First-principles data

With WC, we obtain for intermetallic SrCu4In (space group F-43m, no. 216) a computed band gap of 0.0 eV.

Measurements on unstrained Zr (P63/mmc) find a band gap of 0 eV (a metal, no gap). With SCAN+rVV10, we obtain for alpha-Zr (space group P63/mmc) (+1.5% shear strain between [11-20] and [0001]) a computed band gap of 0.0 eV.

Calculations on Sc3H2FBr3I3 (space group Cm, no. 8) with HSE06+D3(BJ) yield a computed band gap of 3.2 eV.

With evGW0@PBEsol, we obtain for Sr2NBr (space group R3m, no. 160) (on the lattice of Ca2NBr) a computed band gap of 2.9 eV.